Calculations on MnP-type iridium monosilicide (Pnma) with r2SCAN yield a volume per atom of 14.1 Å3/atom. Measurements on it find a volume of 13.99 Å³/atom (diffraction).
With HSE06, we obtain for orthorhombic CPN₃ (I2₁2₁2₁) a volume per atom of 18.1 Å3/atom.